Within DFT-r2SCAN, Ba₂PtCu in R3m is found to have a density of states within about 0.2 eV of the Fermi level of 0.833 states/eV per atom and a mean Fermi velocity of 3.431 10⁵ m/s.

As measured, ZrN (Fm-3m) has a volume of 11.99 Å³/atom (diffraction). rock-salt ZrN in Fm3̄m was studied in DFT-PBEsol, where its volume equals 11.8 Å³/atom.

Within DFT-r2SCAN, Ti₈MnWCo₂ in C2/m (+1.5% [100]/[010] shear strain) is found to have a mean distance to the nearest neighbour of 2.570 Å, a shortest distance from Mn to its first shell of neighbours of 2.543 Å and a longest distance from Mn to its first shell of neighbours of 2.586 Å.

When MoB2 (phase not stated) is measured, the Debye temperature is 534 K (calorimetric, low-temperature heat capacity). AlB2-type MoB₂ was studied in DFT-PBEsol, where its elastic Debye temperature equals 761.0 K.